First-principles data

According to DFT-PBEsol, the (100) surface of LaPt (space group #63) (5.9 Å film) has a DOS within ~0.2 eV of E_F of 0.587 states/eV per atom.
According to PET-OMat-S (machine-learned potential), an Au dopant on a Si site (Au_Si) (site 2 of 2) in silica (space group #19) (1 in 16) has an energy of substitution of 11.05 eV.
According to SevenNet-l3i5 (machine-learned potential), FeCoPt2 (space group #139) has an E_form of -0.17 eV atom⁻¹.
According to DFT (r2SCAN), Ti3Ir2NiGa3 (space group P-62m) has a DOS within ~0.2 eV of E_F of 0.224 states/eV per atom.
At the DFT (LDA) level, a Cu dopant on a Ca site (Cu_Ca) in orthorhombic calcium metagermanate perovskite (1 in 8) (remark: doubtful: the run may have ended in a false, metastable or unconverged electronic or spin state) shows a cell spin magnetic moment of 0.000 μ_B and a maximum spin magnetic moment on a single atom of 0.000 μ_B.
According to DFT-PBEsol, IrInO4 (space group P2/c) has a bulk elastic modulus of 175 GPa.
At the DFT-PBEsol level, a Ge dopant on an Au site (Ge_Au) in delta-AuSn (1 in 16) shows an energy of substitution of 0.83 eV.
According to WC, Heusler MgPd2Sb has a DOS within ~0.2 eV of E_F of 0.330 states/eV per atom and a Fermi-surface average of v_F of 7.702 10⁵ m/s.
At the PBEsol+DMFT level, Cu substituting for Co in RbCoF3 (space group P4/mmm) (1 in 6) shows a largest long-lived d-shell local moment in the paramagnetic state of 2.925 μ_B and a maximum instantaneous local moment of a d shell of 2.938 μ_B.
In the lab, BeO (P63mc) shows a volume of 6.90 Å³/atom (diffraction). At the Tersoff (force field) level, beryllium oxide (space group #176) shows a mean atomic volume of 9.4 A^3/atom.
According to hybrid DFT (HSE06), the (110) surface of LaYAuZn (space group #99) (5.1 Å film) has an E_vac − E_F of 3.04 eV.
According to hybrid DFT (HSE06), a Sn dopant on a Ti site (Sn_Ti) (next to 5 C and 1 N) in TiNbCN (space group #12) (1 in 12) has a DOS within ~0.4 eV of E_F of 0.275 states/eV per atom.
At the DFT-PBEsol level, MnFe3 (space group #194) (remark: doubtful) shows a DOS within ~0.4 eV of E_F of 1.056 states/eV per atom, a near-E_F spin polarization of -10.41 % and a maximum spin magnetic moment on a single atom of 1.090 μ_B.
At the DD-RSH-CAM level, a neutral O vacancy (site 1 of 4) in ScInGe2O7 (space group C2) (33-atom cell) shows a calculated maximum gap around the Fermi energy of 4.767 eV and a calculated E_LUMO − E_HOMO of 4.767 eV.
According to hybrid DFT (HSE06), SrMg2PtSi (space group #107) has a DOS within ~0.2 eV of E_F of 0.302 states/eV per atom.
At the MACE-MPA-0 (machine-learned potential) level, Y2PdPtAs2 (space group #26) shows an E_form of -1.20 eV atom⁻¹.
According to hybrid DFT (HSE06), Sc5Ag4Zn (space group P4/mmm) (remark: doubtful: it includes the strain energy of another functional's geometry) has an E_form of -0.31 eV atom⁻¹.
At the MS-B86bl level, the (100) surface of CdZnS2 (space group #115) (17.7 Å film) shows a calculated band gap of 2.03 eV.
According to hybrid DFT (HSE06), TlCO2H (space group #52) has a length of lattice vector a of 7.105 angstrom, a lattice constant b of 8.169 angstrom, a c lattice constant of 6.056 angstrom, a theoretical density of 4.713 g/cm^3, an average distance from each atom to its closest neighbor of 1.466 angstrom and a minimum atomic pair distance r_min of 1.107 angstrom.
According to DFT (LDA), CaS2C2O6F6 (space group #148) (remark: doubtful: it relaxed to a cell whose proportions differ from the given one's by over 8%) has a mean atomic volume of 12.8 A^3/atom.
At the DFT-PBEsol level, Ag4Au4Al (space group #8) shows a bulk elastic modulus of 142 GPa.
According to MS1, Mg2PbF6 (space group P-31m) (remark: doubtful) has an electron band mass of 0.71 mₑ.
At the hybrid DFT (HSE06) level, a neutral Sc-site vacancy (V_Sc) in Sc3GaO (space group #194) (30-atom cell) shows a DOS within ~0.4 eV of E_F of 0.583 states/eV per atom.
At the DFT (r2SCAN) level, Mg3Ir2PdIn3 (space group #189) shows a length of lattice vector a of 7.687 angstrom, a c lattice constant of 3.158 angstrom, a theoretical density of 9.331 g/cm^3, an average distance from each atom to its closest neighbor of 2.780 angstrom and a minimum atomic pair distance r_min of 2.739 angstrom.